Formula	Space group	Theory	Remark	Result	measured
O1 Po1 Sr2	No. 129	DFT-PBEsol	-	elastic stiffness coefficient c13 14.26 GPa; elastic stiffness coefficient c33 83.64 GPa; elastic stiffness coefficient c44 14.50 GPa; ν_VRH 0.295; longitudinal acoustic velocity (polycrystalline average) 3.453 km/s; S-wave velocity of the polycrystalline material 1.861 km/s	-
Co1 Ir2 Ru2	No. 160	DFT-PBEsol	-	elastic stiffness coefficient c13 150.6 GPa; elastic stiffness coefficient c33 652.1 GPa; elastic stiffness coefficient c44 183.2 GPa; largest local spin magnetic moment μ_spin 1.408 Bohr magnetons; ν_VRH 0.237; longitudinal acoustic velocity (polycrystalline average) 6.114 km/s	-
Ti4VGa3	I4/mcm	DFT-PBEsol	-	elastic stiffness coefficient c13 78.71 GPa; elastic stiffness coefficient c33 222.3 GPa; elastic stiffness coefficient c44 51.81 GPa; largest local spin magnetic moment μ_spin 0.270 Bohr magnetons; ν_VRH 0.281; longitudinal acoustic velocity (polycrystalline average) 6.130 km/s	-
Fe1 Mn4 Ni4 Pt1	No. 83	DFT-PBEsol	-	elastic stiffness coefficient c13 143.1 GPa; elastic stiffness coefficient c33 234.9 GPa; elastic stiffness coefficient c44 101.0 GPa; largest local spin magnetic moment μ_spin 3.455 Bohr magnetons; ν_VRH 0.341; longitudinal acoustic velocity (polycrystalline average) 5.162 km/s	-
Cu2Sb-type manganese aluminum germanide	-	DFT-PBEsol	-	elastic stiffness coefficient c13 82.28 GPa; elastic stiffness coefficient c33 268.1 GPa; elastic stiffness coefficient c44 68.04 GPa; largest local spin magnetic moment μ_spin 1.766 Bohr magnetons; ν_VRH 0.294; longitudinal acoustic velocity (polycrystalline average) 6.132 km/s	ordered moment = 1.4 μB (powder, for Mn, neutron diffraction)
Cu2 Ni1 Sr1	No. 160	DFT-PBEsol	-	elastic stiffness coefficient c13 20.52 GPa; elastic stiffness coefficient c33 107.0 GPa; elastic stiffness coefficient c44 13.01 GPa; ν_VRH 0.304; longitudinal acoustic velocity (polycrystalline average) 4.252 km/s; S-wave velocity of the polycrystalline material 2.255 km/s	-
Co4 Fe1	No. 164	DFT-PBEsol	-	elastic stiffness coefficient c13 101.1 GPa; elastic stiffness coefficient c33 395.8 GPa; elastic stiffness coefficient c44 63.46 GPa; largest local spin magnetic moment μ_spin 2.197 Bohr magnetons; ν_VRH 0.326; longitudinal acoustic velocity (polycrystalline average) 5.902 km/s	-
Br6 La1 Rb1 Tl2	No. 146	rVV10	doubtful: it relaxed to a cell whose proportions differ from the given one's by over 8%	elastic stiffness coefficient c13 10.80 GPa; elastic stiffness coefficient c33 9.25 GPa; elastic stiffness coefficient c44 3.08 GPa; ν_VRH 0.410	-
Fe2 Na2 O1 Se2	No. 139	DFT-PBEsol	-	elastic stiffness coefficient c13 21.93 GPa; elastic stiffness coefficient c33 72.08 GPa; elastic stiffness coefficient c44 19.39 GPa; largest local spin magnetic moment μ_spin 3.125 Bohr magnetons; ν_VRH 0.258; longitudinal acoustic velocity (polycrystalline average) 4.240 km/s	ordered moment = 3 μB (powder, for Fe, 57Fe Mössbauer hyperfine field extrapolated to 0 K)
Ag1 As1 Li2 S4	No. 121	DFT-PBEsol	-	elastic stiffness coefficient c13 33.74 GPa; elastic stiffness coefficient c33 45.06 GPa; elastic stiffness coefficient c44 14.87 GPa; ν_VRH 0.351; longitudinal acoustic velocity (polycrystalline average) 4.238 km/s; S-wave velocity of the polycrystalline material 2.033 km/s	-
Ag1 Hf1 Pd2	No. 123	DFT-PBEsol	-	elastic stiffness coefficient c13 113.0 GPa; elastic stiffness coefficient c33 277.1 GPa; elastic stiffness coefficient c44 68.47 GPa; ν_VRH 0.352	-
Ti2FeCoSb2	R3m	DFT-r2SCAN	doubtful	elastic stiffness coefficient c13 83.07 GPa; elastic stiffness coefficient c33 221.9 GPa; elastic stiffness coefficient c44 79.04 GPa; largest local spin magnetic moment μ_spin 1.874 Bohr magnetons; ν_VRH 0.265; longitudinal acoustic velocity (polycrystalline average) 5.547 km/s	-
Cr1 Ru4 Ti3	No. 123	DFT-PBEsol	-	elastic stiffness coefficient c13 155.0 GPa; elastic stiffness coefficient c33 405.1 GPa; elastic stiffness coefficient c44 97.72 GPa; largest local spin magnetic moment μ_spin 1.839 Bohr magnetons; ν_VRH 0.306; longitudinal acoustic velocity (polycrystalline average) 6.460 km/s	-
Br2 H1 Tl1	No. 140	DFT-PBEsol	-	elastic stiffness coefficient c13 13.64 GPa; elastic stiffness coefficient c33 18.36 GPa; elastic stiffness coefficient c44 6.65 GPa; ν_VRH 0.326; longitudinal acoustic velocity (polycrystalline average) 2.204 km/s; S-wave velocity of the polycrystalline material 1.121 km/s	-
MgTl2ZnF6	P4/mmm	DFT-PBEsol	-	elastic stiffness coefficient c13 58.98 GPa; elastic stiffness coefficient c33 122.4 GPa; elastic stiffness coefficient c44 37.65 GPa; ν_VRH 0.311	-
Co8 Ta1	No. 139	DFT-PBEsol	-	elastic stiffness coefficient c13 195.6 GPa; elastic stiffness coefficient c33 341.4 GPa; elastic stiffness coefficient c44 153.2 GPa; largest local spin magnetic moment μ_spin 1.369 Bohr magnetons; ν_VRH 0.298; longitudinal acoustic velocity (polycrystalline average) 5.993 km/s	-
Co1 Hg1 Zr1	No. 189	DFT-PBEsol	-	elastic stiffness coefficient c13 133.8 GPa; elastic stiffness coefficient c33 162.6 GPa; elastic stiffness coefficient c44 76.57 GPa; highest phonon frequency at q = 0 for the cell used in the calculation 223.7 cm⁻¹; ν_VRH 0.414	-
S1 Se2 Te1 Zn4	No. 160	DFT-PBEsol	-	elastic stiffness coefficient c13 37.17 GPa; elastic stiffness coefficient c33 116.7 GPa; elastic stiffness coefficient c44 24.25 GPa; ν_VRH 0.304; longitudinal acoustic velocity (polycrystalline average) 4.368 km/s; S-wave velocity of the polycrystalline material 2.319 km/s	-
Fe3 Ga2	No. 166	DFT-PBEsol	-	elastic stiffness coefficient c13 89.78 GPa; elastic stiffness coefficient c33 287.7 GPa; elastic stiffness coefficient c44 53.99 GPa; largest local spin magnetic moment μ_spin 2.258 Bohr magnetons; ν_VRH 0.337; longitudinal acoustic velocity (polycrystalline average) 5.376 km/s	-
MgZn2SSe2	I-4m2	DFT-PBEsol	-	elastic stiffness coefficient c13 51.92 GPa; elastic stiffness coefficient c33 85.51 GPa; elastic stiffness coefficient c44 28.49 GPa; ν_VRH 0.335; longitudinal acoustic velocity (polycrystalline average) 4.669 km/s; S-wave velocity of the polycrystalline material 2.327 km/s	-
Al2 Nb1 Rh1	No. 123	DFT-PBEsol	-	elastic stiffness coefficient c13 137.3 GPa; elastic stiffness coefficient c33 227.8 GPa; elastic stiffness coefficient c44 126.6 GPa; ν_VRH 0.286; longitudinal acoustic velocity (polycrystalline average) 6.458 km/s; S-wave velocity of the polycrystalline material 3.533 km/s	-
Ag2 S2 Sr1	No. 164	DFT-PBEsol	-	elastic stiffness coefficient c13 44.80 GPa; elastic stiffness coefficient c33 102.7 GPa; elastic stiffness coefficient c44 22.44 GPa; ν_VRH 0.323; longitudinal acoustic velocity (polycrystalline average) 4.204 km/s; S-wave velocity of the polycrystalline material 2.151 km/s	-
Mg1 Pb1 S2	No. 166	DFT-PBEsol	-	elastic stiffness coefficient c13 49.70 GPa; elastic stiffness coefficient c33 116.6 GPa; elastic stiffness coefficient c44 45.62 GPa; ν_VRH 0.276; longitudinal acoustic velocity (polycrystalline average) 4.501 km/s; S-wave velocity of the polycrystalline material 2.502 km/s	-
Cu1 K1 Te1	No. 187	DFT-PBEsol	-	elastic stiffness coefficient c13 9.69 GPa; elastic stiffness coefficient c33 38.84 GPa; elastic stiffness coefficient c44 12.37 GPa; ν_VRH 0.249; longitudinal acoustic velocity (polycrystalline average) 3.640 km/s; S-wave velocity of the polycrystalline material 2.103 km/s	-
Ni4 Pd1 Ru1	No. 123	DFT-PBEsol	-	elastic stiffness coefficient c13 198.0 GPa; elastic stiffness coefficient c33 294.0 GPa; elastic stiffness coefficient c44 145.8 GPa; largest local spin magnetic moment μ_spin 0.494 Bohr magnetons; ν_VRH 0.309; longitudinal acoustic velocity (polycrystalline average) 5.995 km/s	-
Ag1 Cl6 K1 Ru1	No. 149	DFT-PBEsol	-	elastic stiffness coefficient c13 11.16 GPa; elastic stiffness coefficient c33 14.46 GPa; elastic stiffness coefficient c44 6.97 GPa; largest local spin magnetic moment μ_spin 1.119 Bohr magnetons; ν_VRH 0.339	-
Co3 Fe1	No. 164	DFT-PBEsol	-	elastic stiffness coefficient c13 130.7 GPa; elastic stiffness coefficient c33 479.7 GPa; elastic stiffness coefficient c44 120.3 GPa; largest local spin magnetic moment μ_spin 1.611 Bohr magnetons; ν_VRH 0.274; longitudinal acoustic velocity (polycrystalline average) 6.751 km/s	-
Hg2 S4 Se1 Zn3	No. 119	DFT-PBEsol	-	elastic stiffness coefficient c13 58.91 GPa; elastic stiffness coefficient c33 89.83 GPa; elastic stiffness coefficient c44 34.15 GPa; ν_VRH 0.341; longitudinal acoustic velocity (polycrystalline average) 4.081 km/s; S-wave velocity of the polycrystalline material 2.007 km/s	-
Ir1 Nb2 Pd1	No. 123	DFT-PBEsol	-	elastic stiffness coefficient c13 167.9 GPa; elastic stiffness coefficient c33 396.3 GPa; elastic stiffness coefficient c44 132.1 GPa; ν_VRH 0.312; longitudinal acoustic velocity (polycrystalline average) 5.430 km/s; S-wave velocity of the polycrystalline material 2.837 km/s	-
LaAuSi	P-6m2	DFT-PBEsol	-	elastic stiffness coefficient c13 67.89 GPa; elastic stiffness coefficient c33 103.8 GPa; elastic stiffness coefficient c44 43.87 GPa; ν_VRH 0.309; longitudinal acoustic velocity (polycrystalline average) 4.141 km/s; S-wave velocity of the polycrystalline material 2.177 km/s	-
Ti4WMn5	P4/mmm	DFT-PBEsol	-	elastic stiffness coefficient c13 103.7 GPa; elastic stiffness coefficient c33 354.1 GPa; elastic stiffness coefficient c44 61.74 GPa; largest local spin magnetic moment μ_spin 0.832 Bohr magnetons; ν_VRH 0.308; longitudinal acoustic velocity (polycrystalline average) 6.045 km/s	-
copper cadmium germanium sulfide	No. 121	DFT-PBEsol	-	elastic stiffness coefficient c13 67.66 GPa; elastic stiffness coefficient c33 99.37 GPa; elastic stiffness coefficient c44 39.47 GPa; ν_VRH 0.339; longitudinal acoustic velocity (polycrystalline average) 5.044 km/s; S-wave velocity of the polycrystalline material 2.488 km/s	-